{"formula": "CdFe2O4", "sg": "#141", "case": "neutral fluorine at an interstitial site (F_i), simulation box of 28 atoms", "xc": "HISS", "calculated largest energy gap near the Fermi level [eV]": 1.854, "calculated energy gap between occupied and unoccupied states [eV]": 1.854, "net spin magnetic moment per cell [μB]": 1, "max. atomic spin moment ms [μB]": 4.209, "expt.": "CdFe2O4 (Fd-3m): band gap 2.3 eV (n-type electrode)"}
{"formula": "CdGa2SnAs4", "sg": "#121", "xc": "HSE06 hybrid DFT", "calculated largest energy gap near the Fermi level [eV]": 0.570, "calculated energy gap between occupied and unoccupied states [eV]": 0.570}
{"formula": "Zr2Sn2S3Se5", "sg": "P3m1", "case": "neutral Se vacancy (site 5 of 5), 36-atom cell", "xc": "r2SCAN meta-GGA", "remark": "doubtful: the moment doesn't fit the electron count, so bands are partly filled on this k-mesh", "calculated largest energy gap near the Fermi level [eV]": 0.515, "calculated energy gap between occupied and unoccupied states [eV]": 0.000}
{"formula": "Cd5OS4", "sg": "#119", "xc": "r²SCAN+D3(BJ)", "calculated largest energy gap near the Fermi level [eV]": 1.135, "calculated energy gap between occupied and unoccupied states [eV]": 1.135}
{"formula": "ordered In1.5Al0.5Se3", "sg": "#8", "xc": "DD-r²SCANH", "calculated largest energy gap near the Fermi level [eV]": 1.375, "calculated energy gap between occupied and unoccupied states [eV]": 1.375}
{"formula": "BaOsTeO6", "sg": "#149", "xc": "DFT (PBEsol)", "remark": "doubtful", "calculated largest energy gap near the Fermi level [eV]": 0.430}
{"formula": "calcite-type FeBO3", "case": "neutral vacancy on the oxygen sublattice (V_O), simulation box of 40 atoms", "xc": "DFT (PBEsol)", "remark": "doubtful", "calculated largest energy gap near the Fermi level [eV]": 0.494}
{"formula": "SrBi2S4", "sg": "#63", "case": "arsenic-for-sulfur substitution (As_S) (next to 4 Bi), 1 of 16 replaced", "xc": "r²SCAN+D3(BJ)-ATM", "remark": "doubtful: the cell's symmetry or starting geometry may have kept it from a lower structure", "calculated largest energy gap near the Fermi level [eV]": 0.448, "calculated energy gap between occupied and unoccupied states [eV]": 0.377}
{"formula": "Li2MnTeO6", "sg": "#5", "case": "neutral lithium interstitial (Li_i), simulation box of 30 atoms", "xc": "mBEEF", "calculated largest energy gap near the Fermi level [eV]": 1.788, "calculated energy gap between occupied and unoccupied states [eV]": 0.477}
{"formula": "MgBi4O8", "sg": "#2", "case": "fluorine-for-oxygen substitution (F_O) (next to 3 Bi), 1 of 16 replaced", "xc": "DFT-LDA", "remark": "doubtful: the moment doesn't fit the electron count, so bands are partly filled on this k-mesh", "calculated largest energy gap near the Fermi level [eV]": 0.689, "calculated energy gap between occupied and unoccupied states [eV]": 0.000}
{"formula": "Al2Ti2GeO9", "sg": "C2/m", "xc": "vdW-DF3-opt2", "calculated largest energy gap near the Fermi level [eV]": 2.232, "calculated energy gap between occupied and unoccupied states [eV]": 2.232}
{"formula": "Rb2AgPS4", "sg": "#2", "xc": "HSE06 hybrid DFT", "calculated largest energy gap near the Fermi level [eV]": 3.461, "calculated energy gap between occupied and unoccupied states [eV]": 3.461, "expt.": "band gap 2.6 eV (298 K, diffuse reflectance)"}
{"formula": "BaTlO6I", "sg": "#149", "xc": "vdW-DF3-opt2", "calculated largest energy gap near the Fermi level [eV]": 1.710, "calculated energy gap between occupied and unoccupied states [eV]": 1.710}
{"formula": "Cs2HgClBr3", "sg": "#71", "case": "neutral mercury interstitial (Hg_i), simulation box of 35 atoms", "xc": "AM05", "calculated largest energy gap near the Fermi level [eV]": 1.135, "calculated energy gap between occupied and unoccupied states [eV]": 1.135}
{"formula": "ZrMo2O8", "sg": "#164", "case": "palladium-for-molybdenum substitution (Pd_Mo), 25% Pd-doped", "xc": "HSE03", "calculated largest energy gap near the Fermi level [eV]": 1.855, "calculated energy gap between occupied and unoccupied states [eV]": 1.855}
{"formula": "Sr2SeBr2", "case": "sheet", "xc": "r²SCAN+D3(BJ)", "calculated largest energy gap near the Fermi level [eV]": 3.950, "calculated energy gap between occupied and unoccupied states [eV]": 3.950}
{"formula": "Na4MoN2O2", "sg": "#2", "xc": "r²SCANh", "calculated largest energy gap near the Fermi level [eV]": 3.381, "calculated energy gap between occupied and unoccupied states [eV]": 3.381}
{"formula": "Ta2O5", "sg": "#63", "case": "neutral vacancy on the oxygen sublattice (V_O) (site 2 of 3), simulation box of 42 atoms", "xc": "TPSSh", "calculated largest energy gap near the Fermi level [eV]": 3.814, "expt.": "undoped Ta2O5 (phase not stated): band gap 4.0 eV"}
{"formula": "InAl7P5As3", "sg": "Cm", "case": "neutral Al vacancy (site 7 of 7), 32-atom cell", "xc": "DFT-LDA", "remark": "doubtful: the cell, or its vacuum, may be too small for this result", "calculated largest energy gap near the Fermi level [eV]": 1.048, "calculated energy gap between occupied and unoccupied states [eV]": 0.061}
{"formula": "Al2O3", "sg": "Pbcn", "case": "Te substituting for Al, 6.25% Te", "xc": "GW (G₀W₀@r²SCAN)", "remark": "doubtful", "calculated largest energy gap near the Fermi level [eV]": 2.701, "expt.": "undoped Al2O3 (R-3c): band gap 9.0 eV"}
{"formula": "IrAs3", "sg": "#204", "case": "rhodium-for-iridium substitution (Rh_Ir), 1 of 8 replaced", "xc": "B3LYP", "calculated largest energy gap near the Fermi level [eV]": 0.888, "calculated energy gap between occupied and unoccupied states [eV]": 0.888}
{"formula": "Ba2YB2O6Cl", "sg": "#11", "case": "strontium-for-yttrium substitution (Sr_Y), 1 of 4 replaced", "xc": "r²SCAN+D3(BJ)", "calculated largest energy gap near the Fermi level [eV]": 4.617, "calculated energy gap between occupied and unoccupied states [eV]": 0.050}
{"formula": "CdO", "sg": "#59", "xc": "HSE06 hybrid DFT", "calculated largest energy gap near the Fermi level [eV]": 1.262, "calculated energy gap between occupied and unoccupied states [eV]": 1.262, "expt.": "CdO (Fm-3m): optical gap 2.3 eV"}
{"formula": "ordered Ga0.4Al0.6N", "sg": "#44", "xc": "HLE16", "calculated largest energy gap near the Fermi level [eV]": 3.784, "calculated energy gap between occupied and unoccupied states [eV]": 3.784, "expt.": "Ga0.4Al0.6N (alloy, P63mc): band gap 5.0 eV (film, 10 K, band-edge photoluminescence peak)"}